Simulation summary

With GLLB-SC, we obtain for a two-dimensional crystal of Hf₂ZrS₆ (strained -0.75% along both in-plane axes) a calculated band gap of 2.12 eV.
With PBE, we obtain for trigonal Co₂NiSi₆ (space group #164) a density of states within about 0.2 eV of the Fermi level of 0.236 states/eV per atom.
Calculations on orthorhombic CdBiS₂Cl (space group #62) (ε_biax = -2% in the (100) plane) with PBEsol yield a lattice constant a of 9.615 Å, a lattice constant b of 3.875 Å, a lattice constant c of 12.27 Å, a density of 6.116 g/cm³, a mean distance to the nearest neighbour of 2.610 Å and a shortest distance from Cl to its first shell of neighbours of 2.650 Å. Experimentally, CdBiS2Cl (Pnma) has a = 9.541, b = 3.97, c = 12.545 Å (293 K, diffraction, on the paper's own axes).
Calculations on orthorhombic ordered Hf₀.₅Ti₀.₅Si (space group #26) with PBE yield a density of states within about 0.2 eV of the Fermi level of 0.280 states/eV per atom.
With GFN1-xTB (tight binding), we obtain for rhombohedral RuCoNi₂Si₈ (space group #160) a volume of 14.9 Å³/atom.
Calculations on trigonal ordered Ge₀.₇₅Sn₀.₂₅ (space group #164) (ε_biax = +0.8% in the (0001) plane) with PBEsol yield a lattice constant a of 4.195 Å, a lattice constant c of 13.63 Å, a density of 5.383 g/cm³, a mean distance to the nearest neighbour of 2.505 Å, a shortest distance from Sn to its first shell of neighbours of 2.603 Å and a longest distance from Sn to its first shell of neighbours of 2.810 Å.
Calculations on rock salt silicon carbide (space group #225) with PBE+D3(BJ) (remark: doubtful: it includes the strain energy of another functional's geometry) yield a formation energy of 0.37 eV/atom. Experiment gives SiC (β, cubic, F-43m) a formation enthalpy of -65.3 kJ/mol (298 K).
Calculations on tetragonal ordered CaTe₀.₅Se₀.₅ (space group #99) (P4mm configuration, 33% heteroatomic pairs) with HSE06 yield a calculated smallest direct gap of 2.299 eV.